Calculated properties

We ran r2SCAN+rVV10 on RbTlInCl$_6$ (P312) and found that its atomic volume is 32.3 Å³/atom.
We ran r2SCAN+rVV10 on C4H16Fe3N4Se4 (C2/c) and found that its atomic volume is 10.7 Å³/atom. Measurements on C4H16Fe3N4Se4 (C2/c) find a volume of 10.92 Å³/atom (90 K, diffraction).
We ran DFT (r2SCAN) on Y2PdSi (Amm2) and found that its atomic volume is 22.5 Å³/atom.
When Cs$_2$PaOBr$_5$ (I4mm) is calculated with r2SCAN+rVV10, the atomic volume is 35.7 Å³/atom.
When Cu$_2$AgAl (Pmmn) is calculated with DFT (r2SCAN), the atomic volume is 13.6 Å³/atom.
When KAlGe2O6 (C2/c) is calculated with DFT (r2SCAN), the atomic volume is 14.6 Å³/atom.
We ran DFT (r2SCAN) on monoclinic Ga$_{3}$RuBa (No. 8) and found that its atomic volume is 22.4 Å³/atom.
When Rb$_2$Ag$_2$TiSe$_4$ (C222) is calculated with r2SCAN+rVV10, the atomic volume is 28.3 Å³/atom.
We ran r2SCAN+U on Sr2MnMoO6 (I4/m) and found that its atomic volume is 12.8 Å³/atom. In the lab, Sr2MnMoO6 (P21/c) shows a volume of 12.81 Å³/atom (diffraction).
We ran r2SCAN+rVV10 on C4H6N4O (P21/c) and found that its atomic volume is 9.2 Å³/atom. Measurements on C4H6N4O (P21/c) find a volume of 9.59 Å³/atom (123 K, diffraction).
We ran DFT (r2SCAN) on Pd$_8$Au$_2$Te (C2/m) and found that its atomic volume is 15.9 Å³/atom.
When Co$_7$Ge (Pmm2) is calculated with DFT (r2SCAN), the atomic volume is 11.0 Å³/atom.
When BaYb$_2$Mo$_4$O$_{16}$ (C2/c) is calculated with DFT (r2SCAN), the atomic volume is 13.6 Å³/atom.
When Sc$_3$RhGa$_2$AlSn$_2$ (Amm2) is calculated with DFT (r2SCAN), the atomic volume is 19.4 Å³/atom.
We ran DFT (r2SCAN) on BaCaNi4Si2 (P-6m2) and found that its atomic volume is 18.2 Å³/atom.
When V$_5$Mn$_4$Pd (P4/mmm) is calculated with DFT (r2SCAN), the atomic volume is 13.6 Å³/atom.